{"formula": "cubic MgZrIrAl", "sg": "No. 216", "xc": "SG4", "lowest optical phonon frequency at Γ (imaginary shown as negative) [cm⁻¹]": 152.7, "one-third of the trace of the high-frequency dielectric tensor": 18.93, "zero-frequency electronic refractive index (directional average)": 4.351, "optical anisotropy Δn (n_e − n_o)": 0.000}
{"formula": "WZ GaAs", "case": "-3% biaxial strain in the (11-20) plane", "xc": "hybrid DFT (HSE06)", "calculated band gap E_g [eV]": 1.1, "observed": "unstrained GaAs (phase not stated): band gap 1.43 eV (near room temperature)"}
{"formula": "rhombohedral La₂TiInO₆", "sg": "No. 148", "xc": "DFT-PBEsol", "lowest optical phonon frequency at Γ (imaginary shown as negative) [cm⁻¹]": 55.41}
{"formula": "rhombohedral CdSiCl₆", "sg": "No. 148", "xc": "PET-MAD-S 1.6+D3(BJ) (machine-learned potential)", "C44 [GPa]": 21.70, "Poisson's ratio (Voigt–Reuss–Hill average)": 0.272, "isotropic aggregate V_P [km s⁻¹]": 4.456, "S-wave velocity of the polycrystalline material [km s⁻¹]": 2.493, "Debye characteristic temperature from elastic data [K]": 296.6}
{"formula": "tetragonal Hf₃Si₂", "sg": "No. 127", "case": "-1% biaxial strain in the (110) plane", "xc": "DFT (r2SCAN)", "volume [Å³ per atom]": 18}
{"formula": "monoclinic Ag₃As₁₁", "sg": "No. 8", "case": "-1% biaxial strain in the (001) plane", "xc": "DFT-PBEsol", "remark": "doubtful: a label or description may not fit the structure that was computed", "mean in-plane normal stress in the tension-positive convention [GPa]": -0.729}
{"formula": "monoclinic PbSi₄O₉", "sg": "No. 5", "xc": "DFT-PBEsol", "lowest optical phonon frequency at Γ (imaginary shown as negative) [cm⁻¹]": 56.26, "one-third of the trace of the high-frequency dielectric tensor": 3.545, "zero-frequency electronic refractive index (directional average)": 1.883}
{"formula": "monoclinic HfZr₂Se₃Te₃", "sg": "No. 8", "xc": "r2SCAN+rVV10", "near-Fermi-level density of states (DOS, window half-width ≈ 0.2 eV) [states/eV per atom]": 0.149}
{"formula": "TiPd4", "sg": "I4/m", "case": "on the lattice of CrPd4", "xc": "r2SCAN+rVV10", "calculated band gap E_g [eV]": 0.0}
{"formula": "rhombohedral Hg₇S₂Se₂Te₃", "sg": "No. 160", "xc": "Stillinger-Weber (force field)", "remark": "without LO-TO splitting", "highest phonon wavenumber at q = 0 (without LO–TO splitting) [cm⁻¹]": 327}
{"formula": "orthorhombic Ti₂NbMoN₂", "sg": "No. 44", "xc": "r2SCAN+D3(BJ)+SOC", "calculated band gap E_g [eV]": 0.0}
{"formula": "tetragonal MgRhCu₂", "sg": "No. 123", "xc": "r2SCAN+SOC", "near-Fermi-level density of states (DOS, window half-width ≈ 0.4 eV) [states/eV per atom]": 0.496}
{"formula": "monoclinic TaNbO₂I₆", "sg": "No. 8", "xc": "rVV10", "remark": "doubtful", "directional harmonic mean hole mass ⟨1/m_h*⟩⁻¹ [m₀]": 0.841}
{"formula": "Zr3FeO", "sg": "Pm-3m", "xc": "DFT (r2SCAN)", "remark": "not the ground state; without LO-TO splitting", "highest phonon wavenumber at q = 0 (without LO–TO splitting) [cm⁻¹]": 536}
{"formula": "tetragonal Cs₂TlVSe₄", "sg": "No. 121", "xc": "hybrid DFT (HSE06)", "a [angstrom]": 8.665, "unit-cell edge length c [angstrom]": 7.828, "D_calc [g/cm3]": 4.729, "mean nearest-neighbour distance [angstrom]": 2.706, "shortest Se–X distance (X in the first shell) [angstrom]": 2.272, "maximum first-shell Se–neighbour separation r_max [angstrom]": 2.272}
{"formula": "trigonal LiZrSe₂", "sg": "No. 164", "case": "-0.75% uniaxial strain along [0001]", "xc": "WC", "near-Fermi-level density of states (DOS, window half-width ≈ 0.2 eV) [states/eV per atom]": 0.418, "average electron speed at the Fermi level [10⁵ m/s]": 5.046}
{"formula": "Ti3Ni2Ga", "sg": "P4/mmm", "xc": "MACE-MPA-0 (machine-learned potential)", "E_form [eV per atom]": -0.4}
{"formula": "tetragonal YScInAl", "sg": "No. 99", "xc": "hybrid DFT (HSE06)", "E_form [eV per atom]": -0.5}
{"formula": "orthorhombic B₃AlP₃As", "sg": "No. 38", "xc": "DFT-PBEsol", "near-Fermi-level density of states (DOS, window half-width ≈ 0.2 eV) [states/eV per atom]": 0.058, "Voigt–Reuss–Hill shear modulus [GPa]": 83.39, "VRH Young's modulus [GPa]": 204.5, "Poisson's ratio (Voigt–Reuss–Hill average)": 0.226, "estimated Vickers hardness (empirical correlation) [GPa]": 12.59, "isotropic aggregate V_P [km s⁻¹]": 8.423}
{"formula": "chalcopyrite CuGaS₂", "sg": "No. 122", "case": "-0.75% biaxial strain in the (001) plane", "xc": "hybrid DFT (HSE06)", "remark": "without LO-TO splitting", "highest phonon wavenumber at q = 0 (without LO–TO splitting) [cm⁻¹]": 367, "observed": "unstrained CuGaS2 (chalcopyrite, I-42d): highest zone-centre phonon 372 cm⁻¹ (Raman spectroscopy)"}
{"formula": "chalcopyrite CuInS₂", "xc": "PET-OMAD-S (machine-learned potential)", "Voigt–Reuss–Hill shear modulus [GPa]": 22.35, "VRH Young's modulus [GPa]": 60.80, "C11 [GPa]": 87.87, "C12 [GPa]": 63.50, "C13 [GPa]": 65.07, "C33 [GPa]": 89.68}
{"formula": "Ti2AuC", "sg": "R3m", "xc": "DFT-PBEsol", "Debye characteristic temperature from elastic data [K]": 320.6}
{"formula": "trigonal NaBaLaI₆", "sg": "No. 143", "xc": "DFT (r2SCAN)", "volume [Å³ per atom]": 39}
{"formula": "CsLiPtF6", "sg": "P312", "xc": "DFT-PBEsol", "Voigt–Reuss–Hill shear modulus [GPa]": 10.19, "VRH Young's modulus [GPa]": 26.87, "C11 [GPa]": 36.01, "C12 [GPa]": 16.53, "C13 [GPa]": 17.91}